First-principles data

At the PBEsol0 level, Cd₄Mg₂S₃Se₃ (P3m1) shows a calculated band gap of 2.64 eV.
According to r2SCAN, AgGaOS (P3m1) (at 7.5 GPa) (remark: doubtful) has a mean Fermi velocity of 2.974 10⁵ m/s.
At the SevenNet-0+D3(BJ) (machine-learned potential) level, AgInAsCl (I2₁2₁2₁) (-1% equibiaxial strain in (001)) (remark: doubtful: it relaxed to a cell whose proportions differ from the given one's by over 8%) shows an energy relative to the unstrained cell of 0.799 meV/atom and a mean in-plane stress, positive in tension of -0.436 GPa.
At the LDA level, AgIn (P4/mmm) (-1% equibiaxial strain in (100)) shows a density of states within about 0.2 eV of the Fermi level of 0.335 states/eV per atom and a mean Fermi velocity of 11.96 10⁵ m/s.
When PbFCl (P4/nmm) is measured, the volume is 20.40 Å³/atom (diffraction). According to MACE-MPA-0 (machine-learned potential), matlockite (PbFCl) has a volume of 21.3 Å³ per atom.
At the PBE level, CrRe (Pm-3m) (at 16 GPa) shows a volume of 12.7 Å³ per atom.
At the SevenNet-l3i5 (machine-learned potential) level, W₄GaSe₈ (F4̄3m) shows a longitudinal speed of sound in a polycrystal of 3.723 km/s, a transverse speed of sound in a polycrystal of 1.861 km/s and an elastic Debye temperature of 225.8 K.
According to PW91, fluorite-type CoSi2 (Fm-3m) (+2% biaxial strain in the (001) plane) (remark: without LO-TO splitting) has a top optical phonon of 348 cm⁻¹.
At the r2SCAN level, AcN (P6₃mc) (+0.75% equibiaxial strain in (0001)) shows a lattice constant a of 4.319 Å, a lattice constant c of 6.190 Å, a density of 8.007 g/cm³, a mean distance to the nearest neighbour of 2.551 Å, a shortest distance from N to its first shell of neighbours of 2.551 Å and a longest distance from N to its first shell of neighbours of 2.552 Å.
Experimentally, unstrained TiO2 (Pbca) has a volume of 10.72 Å³/atom (diffraction). At the Buckingham (force field) level, brookite TiO₂ (-0.5% equibiaxial strain in (001)) shows a volume of 10.5 Å³ per atom.
At the PBE level, WMoSe₆ (P4/mmm) shows a density of states within about 0.2 eV of the Fermi level of 0.783 states/eV per atom.
According to revPBE, Mn₂CoCuSb₂ (P4̄m2) (+3% equibiaxial strain in (100)) has a net moment of 1.34 μB per atom.
According to PBEsol, CdMnTe₂ (Cm) (-1.5% equibiaxial strain in (001)) has a longest distance from Cd to its first shell of neighbours of 2.804 Å and a strain normal to the (001) plane of 1.456 %.
At the rev-vdW-DF2 level, NbPtS₂Se₂ (P6̄m2) shows a volume of 19.9 Å³ per atom.
In experiments on Ni3Ga (Pm-3m), the C11 is 191.1 GPa (rectangular parallelepiped resonance), the C12 is 123.2 GPa (rectangular parallelepiped resonance) and the C44 is 107.5 GPa (rectangular parallelepiped resonance). At the MACE-MPA-0 (machine-learned potential) level, L12 Ni₃Ga shows a shear modulus (Hill average) of 72.85 GPa, a Young's modulus (Hill average) of 190.7 GPa, an elastic constant C11 of 218.9 GPa, an elastic constant C12 of 140.5 GPa and an elastic constant C44 of 110.2 GPa.
When SiC (3C, F-43m) is measured, the formation enthalpy is -62.7 kJ/mol, or -0.325 eV/atom (298 K). According to PET-MAD-S 1.6+D3(BJ) (machine-learned potential), wurtzite SiC (starting from the wurtzite structure) has an energy of formation of -0.35 eV per atom.
At the PBE level, TaMn2IrCo2 (Pmma) shows a largest spin moment on one atom of 2.740 μB.
According to HSE06@PBE, NaIO₂H₂ (Cmcm) has a calculated smallest direct gap of 3.531 eV.
According to mBJ, HfZr₂TiO₈ (C222) (-3% biaxial strain in (001), no Poisson relaxation) has a mean electron mass of 1.05 electron masses.
At the PBE level, TiWCo₃Ni₃ (Pmm2) shows an energy of formation of -0.20 eV per atom.
According to PBE, BaCaCu₂O₄ (Amm2) (at 2 GPa) has a volume of 14.9 Å³ per atom.
At the PET-OMAD-S+D3(BJ) (machine-learned potential) level, BaTiO₃ (C222₁) (+2.4% equibiaxial strain in (001)) shows an energy relative to the unstrained cell of 12.61 meV/atom and a mean in-plane stress, positive in tension of 6.269 GPa.
According to PBE+D3, a 2D sheet of As₄S₃Se₃ (+1% in-plane biaxial strain) has a calculated band gap of 0.81 eV.
At the PBE level, cubic SrSnO₃ shows a bulk modulus of 143 GPa.